DFT results

r²SCAN+D3(BJ) run on ordered W0.5Mo0.5S1.75Se0.25 in P3m1, No. 156, at 1.5 GPa finished: mean atomic volume = 17.7 Å³ per atom
DFT (r2SCAN) run on MgIn2TiO6 in P4/mmm finished: mean atomic volume = 11.4 Å³ per atom
DFT (r2SCAN) run on ZrNbCN in P4mm, No. 99, uniaxial strain ∥ [001]: -3% finished: mean atomic volume = 11.5 Å³ per atom
DFT (PBE) run on Si2CN4 in Aea2, No. 41 finished: mean atomic volume = 13.5 Å³ per atom
DFT (r2SCAN) run on WGeSi in C2/m, +2.4% biaxial strain in the (010) plane finished: mean atomic volume = 14.8 Å³ per atom
RPBE run on face-centered cubic ruthenium metal finished: mean atomic volume = 14.0 Å³ per atom; vs observed: Ru (P63/mmc): volume 13.57 Å³/atom (diffraction)
DFT (PBE) run on Li4AgCuBi2 in R3m, No. 160 finished: mean atomic volume = 18.8 Å³ per atom
MACE-MPA-0 (machine-learned potential) run on ordered YIn0.5Ga0.5O3 in P-6m2, No. 187 finished: mean atomic volume = 13.7 Å³ per atom
MACE-MPA-0 (machine-learned potential) run on Ag3Pd3Sn2 in Pm, No. 6 (remark: doubtful: it relaxed to a cell whose proportions differ from the given one's by over 8%) finished: mean atomic volume = 17.8 Å³ per atom
SevenNet-0 (machine-learned potential) run on Sr2HfSnO6 in P4/mmm finished: mean atomic volume = 14.1 Å³ per atom
PET-OMat-S (machine-learned potential) run on c-boron monoarsenide finished: mean atomic volume = 14.0 Å³ per atom; vs observed: volume 13.63 Å³/atom (diffraction)
DFT (r2SCAN) run on HfTi2Ta3N6 in Pmm2, No. 25 finished: mean atomic volume = 10.5 Å³ per atom
PET-MAD-S 1.6 (machine-learned potential) run on ordered Si2.5Ge0.5N4 in Cc, No. 9 finished: mean atomic volume = 10.7 Å³ per atom
DFT (r2SCAN) run on YAlN2 in R-3m finished: mean atomic volume = 11.4 Å³ per atom
PET-OMat-S (machine-learned potential) run on hcp Rh in P63/mmc, at 3 GPa finished: mean atomic volume = 13.9 Å³ per atom; vs observed: Rh (Fm-3m) at ambient pressure: volume 13.75 Å³/atom (diffraction)
DFT (LDA) run on t-tellurium, at 4.5 GPa finished: mean atomic volume = 28.5 Å³ per atom; vs observed: Te (P3121) at ambient pressure: volume 34.00 Å³/atom (diffraction)